Computed values

Tersoff (force field) gives alpha-quartz SiO2 (P3221) a cell volume per atom of 13.7 Å³ per atom. When it is measured, the volume is 12.62 Å³/atom (diffraction). LDA gives PbSiN2 (P3m1) (remark: doubtful) an electron effective mass m* of 0.59 m0. PBEsol gives InScN2 (P3m1) (at 9 GPa) a unit-cell parameter a of 3.663 Å, a lattice parameter c of 4.562 Å, a density ρ of 5.884 g/cm³, a mean distance to the closest neighbouring atom of 2.115 Å, a shortest N–neighbor distance in the first coordination shell of 2.115 Å and a longest N–neighbour distance in the first coordination sphere of 2.280 Å. PBEsol predicts that PdPtCo2O4 (C2/m) (+3% biaxial strain in the (100) plane) has a unit-cell parameter a of 11.72 Å, a b-axis length of 2.897 Å, a lattice parameter c of 5.010 Å, a density ρ of 9.538 g/cm³, a mean distance to the closest neighbouring atom of 1.924 Å and a shortest Co–neighbor distance in the first coordination shell of 1.904 Å. PBE gives Ge3Si3N8 (#6) a calculated smallest valence-to-conduction band gap at the same k-point of 3.219 eV. PET-OMAD-S+D3(BJ) (machine-learned potential) predicts that Sn2S3Se (#156) (at 1.5 GPa) has a cell volume per atom of 21.0 Å³ per atom. PBE+SOC gives Ti2PdAu (Pmm2) (-0.75% uniaxial strain along [001]) an electronic DOS in a window of about ±0.2 eV centered on the Fermi energy of 1.148 states/eV per atom and a mean carrier speed at the Fermi energy of 2.579 10⁵ m/s. PBEsol predicts that HfSiC2 (P63mc) has a directionally averaged hole effective mass (harmonic mean) of 0.404 m0. HSE06@PBE predicts that Y3CF5 (#189) has a calculated electronic band gap of 2.22 eV. EAM (force field) gives FeCoPdCu (#47) (-1.5% biaxial strain in the (001) plane) (remark: doubtful: it relaxed to a cell whose proportions differ from the given one's by over 8%) a cell volume per atom of 12.4 Å³ per atom. r2SCAN+rVV10 predicts that PbVCSn (#25) has a calculated electronic band gap of 0.00 eV. PBE0@PBE gives MgCdS2 (#156) (-3% uniaxial strain along [11-20]) a calculated smallest valence-to-conduction band gap at the same k-point of 3.589 eV. MACE-MPA-0 (machine-learned potential) predicts that NbSiAs (#129) (remark: without LO-TO splitting) has a highest Γ-point phonon frequency of 324 cm-1. PBE gives MoNbSe4 (Cmmm) (on the lattice of MoVSe4) a mean distance to the closest neighbouring atom of 2.474 Å and a mean distance between the niobium site and the 6 closest atoms of 2.518 Å. PBEsol predicts that AlGaS3 (#12) has a formation energy of -0.79 eV atom⁻¹. PBEsol predicts that L12 TaIr3 (Pm-3m) has a cell volume per atom of 14.7 Å³ per atom. Experimentally, it has a volume of 14.70 Å³/atom (diffraction). LDA gives ScCu2InO4 (P-3m1) a cell volume per atom of 12.7 Å³ per atom. PBE+U gives Eu2Au2Cd (#127) a net magnetic moment μ of 2.88 μ_B/atom. rev-vdW-DF2 predicts that Zr2Ta2TiSe10 (P3m1) has a formation energy of -1.07 eV atom⁻¹. MACE-MPA-0 (machine-learned potential) predicts that TaNbN2 (#25) has a cell volume per atom of 10.9 Å³ per atom. SevenNet-l3i5 (machine-learned potential) gives RuCo (#6) (+0.75% biaxial strain in the (001) plane) a cell volume per atom of 12.5 Å³ per atom. rSCAN predicts that rutile-type zirconia (#136) (remark: doubtful: it includes the strain energy of another functional's geometry) has a formation energy of -3.75 eV atom⁻¹. As measured, ZrO2 (monoclinic, P21/c) has a formation enthalpy of -1080 kJ/mol, or -3.73 eV/atom (298 K). PBEsol gives beta-tin nitride a calculated electronic band gap of 0.00 eV. In the lab, Sn3N4 (Fd-3m) shows a band gap of 1.6 eV (powder, soft X-ray absorption and emission spectroscopy). PBEsol gives Pb2ZrSnSe6 (#8) (+2.25% shear strain between [100] and [010]) a calculated electronic band gap of 0.61 eV. PBE+D3 gives monoclinic InSe (C2/m) (remark: doubtful: it relaxed to a cell whose proportions differ from the given one's by over 8%) a cell volume per atom of 27.7 Å³ per atom. PET-MAD-S 1.6 (machine-learned potential) predicts that CuPt-type copper gallium sulfide has a cell volume per atom of 17.2 Å³ per atom. In experiments on CuGaS2 (I-42d), the volume is 18.72 Å³/atom (diffraction). HSE06@PBE gives Na3AsS4 (P-421c) (-2.4% biaxial strain in the (100) plane) a calculated smallest valence-to-conduction band gap at the same k-point of 2.433 eV. PBEsol predicts that LaScTa2O8 (#8) (+1.5% uniaxial strain along [001], other dimensions held) has a ΔE vs. the undeformed cell of 1.125 meV/atom and a σ_uniaxial (tensile > 0) of 2.198 GPa. PET-OMat-S (machine-learned potential) gives Zr2Ti2Pt3Si5 (#5) (remark: without LO-TO splitting) a highest Γ-point phonon frequency of 416 cm-1. PBE+D3(BJ) gives ZrTe2 (zirconium ditelluride) (#164) (on the lattice of PtTe2) an electronic DOS in a window of about ±0.2 eV centered on the Fermi energy of 0.515 states/eV per atom, a mean carrier speed at the Fermi energy of 4.276 10⁵ m/s, a c11 of 100.1 GPa, a c12 of 81.55 GPa, a c13 of 147.6 GPa and a c33 of 179.6 GPa. PBEsol predicts that MgInAlO4 (#160) (at 1.5 GPa) has a cell volume per atom of 11.3 Å³ per atom. PBEsol predicts that SrCaF4 (#166) has a cell volume per atom of 14.6 Å³ per atom.